First-principles data

We ran HSEsol on MoRuCoAl (space group Pmmm) (on the lattice of TaRuCoAl) and found that its computed band gap is 0.0 eV. We ran PBE0@PBE on Ba2TlPCl2 (space group P-6m2) (-2.25% uniaxial strain along [1-100], other dimensions held) and found that its computed band gap is 2.0 eV. When InAl₃PAs₃ (space group Pmm2) (-2.4% uniaxial strain along [001], other dimensions held) is calculated with DFT-HSE06, the computed band gap is 1.9 eV. We ran TASK on ordered In₀.₅Ga₀.₅N (space group P-3m1) and found that its computed band gap is 1.4 eV. When In0.5Ga0.5N (alloy, wurtzite, P63mc) is measured, the band gap is 1.75 eV (film, 295 K, optical absorption). We ran HSE12s on V₂Ru₃Ir₃ (space group R-3m) and found that its computed band gap is 0.0 eV. When B₇N₃P₃As (space group Imm2) (at 8 GPa) is calculated with DFT-HSE06, the computed band gap is 1.0 eV. We ran DFT-r2SCAN on Ti₃Co₅Al₂ (space group P4/mmm) (+1.2% biaxial strain in the (001) plane) and found that its computed band gap is 0.0 eV. When NbS₂ (niobium disulfide) (space group Pa-3) is calculated with HISS, the computed band gap is 0.0 eV. When NbS2 (P63/mmc) is measured, the band gap is 0 eV (a metal, no gap). We ran DFT-PBEsol on CrZn₃Se₄ (space group P-43m) (spins alternating (001) planes) and found that its computed band gap is 0.0 eV. We ran r2SCAN+SOC on YZr3N4 (space group P63/mmc) and found that its computed band gap is 0.0 eV. We ran vdW-DF2 on Sr₃NbN₃ (space group Cmcm) and found that its computed band gap is 1.0 eV. When B2 RhFe (space group Pm-3m) (on the lattice of RhGa) is calculated with DFT (LDA), the computed band gap is 0.0 eV. When Ag₂TiF₆ (silver hexafluorotitanate) (space group P-31m) is calculated with DFT-HSE06, the computed band gap is 4.4 eV. When Cr₃Ir₄ (space group I4/mmm) is calculated with DFT-PBEsol, the computed band gap is 0.0 eV. When ordered InP₀.₆Sb₀.₄ (space group Imm2) (+4.5% biaxial strain in the (001) plane) is calculated with DFT-r2SCAN (remark: doubtful: the gap is so narrow that the bands may be crossed or inverted), the computed band gap is 0.1 eV. When TaNbWMo (space group F-43m) (+2.25% uniaxial strain along [001]) is calculated with MS1, the computed band gap is 0.0 eV. When MgZrCu₄ (space group F-43m) is calculated with DFT-HSE06, the computed band gap is 0.0 eV. When C₄H₁₂Br₄FeAs (space group F-43m) is calculated with HSE06+D3, the computed band gap is 3.2 eV. We ran DFT-HSE06 on fluorite-type PtSn2 (space group Fm-3m) and found that its computed band gap is 0.0 eV. We ran WC on Ti₂MoCo (space group Fm-3m) and found that its computed band gap is 0.0 eV. We ran DFT-PBEsol on In₃GaPAs₃ (space group P3m1) (-0.75% biaxial strain in the (0001) plane) and found that its computed band gap is 0.0 eV. When Mg₂LaSbO₆ (space group R3) is calculated with DFT-HSE06, the computed band gap is 4.9 eV. When Cu2TiSeTe2 (space group Cmc21) (-0.5% uniaxial strain along [010]) is calculated with DFT-PBEsol, the computed band gap is 0.0 eV. We ran SCAN on VCu (space group P4/mmm) (on the lattice of VRh) and found that its computed band gap is 0.0 eV.